r2SCAN meta-GGA run on YPdSn(210) surface (Pnma) finished: specific surface energy = 1.20 J/m²
r2SCAN meta-GGA run on Be35RhO36 (P3m1) finished: bulk modulus B = 220 GPa
r2SCAN meta-GGA run on BaPdAs2(010) surface (Cmcm) finished: specific surface energy = 0.61 J/m²
DFT-LDA run on Ba5Ta4O15 (P-3m1) finished: total magnetic moment per atom = 0.00 μ_B/atom
r2SCAN+rVV10, against HSE06's band edges run on ordered Mg0.8Cd0.2Se (P3m1), substitutional sodium on the cadmium site finished: acceptor level position above E_v = 0.59 eV, ionisation energy of the defect's deepest level with respect to the closer band edge = 0.59 eV
r2SCAN meta-GGA run on In2GeS (I-42d) finished: bulk modulus B = 52 GPa
r2SCAN meta-GGA run on ilmenite-type MgGeO3 finished: vertical energy gap from the conduction band edge to the next band up = 2.96 eV, minimum energy spacing between the highest and second-highest valence bands near the band edge = 0.01 eV, smallest principal effective mass of holes = 3.17 m_e, hole effective mass in the heaviest direction = 4.50 m_e, abs(E_v↑ − E_v↓) = 0.00 eV, splitting between the top two valence bands at the VBM = 0.13 eV
r2SCAN meta-GGA run on ordered Hf0.8Ti0.2N (R-3m), selenium interstitial defect finished: volume change on inserting one Se atom = 29.6 Å3, change in total cell magnetisation on addition of one selenium atom = 0.00 Bohr magnetons
GGA-PBEsol run on D019 Fe3Ga finished: maximum magnetic moment on an individual atom = 2.14 Bohr magnetons, saturation magnetization = 1.60 T, magnitude of the spin polarization at the Fermi level = 10 %, energy gain of the FM state over the most stable alternative spin configuration = 57 meV per magnetic atom [observed: Fe3Ga (Fm-3m): ordered moment 2.5 μB (for Fe)]
r2SCAN meta-GGA run on Ca3Au4In7 (C2/m) finished: modulus of rigidity = 25 GPa, Young's modulus (Y) = 66 GPa
r2SCAN meta-GGA run on Fe8Al3 (R-3m) finished: Wulff-averaged surface energy = 2.095 J/m², equilibrium morphology flatness = 1.07, degree of elongation of the equilibrium particle shape = 1, formation energy of a 5 nm nanoparticle = 0.060 eV per atom
r2SCAN meta-GGA run on Hf4SiC2 (Cmcm), dilute P solute finished: solution energy of P = -2.57 eV, P solution enthalpy at saturation = -0.04 eV, ΔV per P atom = -2.3 Å3
r2SCAN meta-GGA run on Sr2Sc2O5 (C2/m) finished: formation enthalpy = -3.42 eV per atom
r2SCAN+rVV10 run on Cu8Mg16In7TaSe32 (P1) finished: modulus of rigidity = 18 GPa, Young's modulus (Y) = 48 GPa
r2SCAN meta-GGA run on ZrTaSi(001) surface (I4/mmm) finished: specific surface energy = 1.87 J/m²
r2SCAN meta-GGA run on HfTaN2 (Pbcm), selenium interstitial defect (remark: with one N atom pushed out of its site) finished: volume change on inserting one Se atom = 28.9 Å3
the study of doping limits (r2SCAN+rVV10, against HSE06's band edges) run on Pr12Si5Se28 (P1) finished: n-type doping limit (E_CBM − E_F) = 0.32 eV, lowest Fermi level attainable by p-type doping, referenced to the VBM = 0.50 eV
r2SCAN meta-GGA run on ZrNiCd (Cmcm) finished: lowest formation energy of an A_B + B_A antisite defect pair = 1.75 eV
RPBE run on Co3RuGa4(001) surface (Pmmm), slab: large finished: RPBE adsorption energy of O = 0.218 eV
r2SCAN+rVV10 run on GaTaO3 (R-3) finished: exfoliation energy E_exf (dispersion term omitted) = 4.1 meV Å⁻²
r2SCAN meta-GGA run on Y6RuO12 (R-3) (remark: the magnetic order is undecided) finished: total magnetic moment per atom = 0.11 μ_B/atom
an optimally tuned hybrid with spin-orbit coupling run on K2AgNbS4 (Fddd) finished: computed band gap = 3.83 eV
HSE06 hybrid DFT run on Ag24CoP24S23 (P1) finished: computed band gap = 0.57 eV
r2SCAN+rVV10 run on Y2Zr3Si4 (P2_1/c) finished: bulk modulus B = 117 GPa
r2SCAN meta-GGA run on ZrTa5C5H (Cm), spin polarization neglected finished: computed band gap = 0.00 eV
HSE06 hybrid DFT run on scheelite-type YVO4 finished: computed smallest valence-to-conduction band separation at the same k-point = 4.40 eV, computed band gap with SOC = 4.40 eV [observed: YVO4 (I41/amd): band gap 3.5 eV (host of activated phosphor); YVO4 (zircon, I41/amd): band gap 3.8 eV (single crystal, optical absorption and reflectance)]
r2SCAN meta-GGA run on D88 Zr5Si3(0001) surface finished: r2SCAN E_ads(H2, molecular) = -0.31 eV
RPBE run on MnZnBi(001) surface (P2_1/m) finished: RPBE adsorption energy of O = 1.04 eV
r2SCAN meta-GGA run on LaIn2(103) surface (Imma) finished: specific surface energy = 0.78 J/m²
B3LYP run on ordered SiTe0.0625S1.9375 (C2) finished: total magnetic moment per atom = 0.00 μ_B/atom
r2SCAN+rVV10 run on La2YTe4 (I-42d) finished: formation enthalpy = -1.76 eV per atom
DD-r2SCANH with spin-orbit coupling run on Li2BaSnTe4 (I-42m) finished: DD-r2SCANH minimum direct gap minus fundamental gap = 0.00 eV